DFT results

compound  symmetry  system  theory  remark  result  lab value
ordered Cd0.5Zn0.5GeO3  R3  -  DFT-PBE  -  volume 12 Å³/atom  -
IrCo3Si4  R3  neutral cobalt-on-iridium antisite (CoIr), 32-atom supercell, elemental reference states  AM05  doubtful: it includes the strain energy of another functional's geometry  formation energy -0.2 eV  -
cotunnite-type CaH2  -  (010) face, 8.9 Å thick film  DFT (r2SCAN)  -  computed smallest direct gap 3.907 eV  -
In2Ga2AlAs5  R3m  -  DFT (r2SCAN)  doubtful: the gap is so narrow that the bands may be inverted  hole mass (harmonic mean over directions) 0.076 m_e  -
NbHfSe2Te2  P2/m  two-dimensional structure, 2 ML  DFT-PBE  -  density of states within about 0.2 eV of the Fermi level 0.555 states/eV per atom  -
L-SbOF  -  neutral antimony vacancy defect (VSb), 24 atoms/cell  r2SCAN+rVV10  -  net spin moment of the cell 1 μB; largest spin moment on one atom 0.287 μB  -
CsLuAsBr  P-6m2  -  B3LYP  -  computed widest gap near the Fermi level 2.087 eV; computed gap between filled and empty levels 2.087 eV  -
InGaO3  Pna21  -  SevenNet-0 (machine-learned potential)  -  energy of mixing from In2O3 and Ga2O3 in the Pbcn structure 10.96 meV/atom  -
ordered In0.75Ga0.25Sb0.25P0.75  R3m  cadmium substitutional on gallium (CdGa), 1 in every 4 substituted  DFT (r2SCAN)  doubtful  substitution energy 0.8 eV  -
Ga2AlSb3  P3m1  -  DFT-PBEsol  -  computed widest gap near the Fermi level 0.233 eV; computed gap between filled and empty levels 0.233 eV  -
GeSb2Se4  R3m  -  DFT (r2SCAN)  doubtful: it includes the strain energy of another functional's geometry  formation energy -0.2 eV/atom  -
Sr2SnS4  Ama2  -  DFT (r2SCAN)  -  lattice constant a 10.05 Å; lattice constant b 10.44 Å; lattice constant c 7.304 Å  a = 9.977, b = 10.311, c = 7.243 Å (diffraction, on the paper's own axes)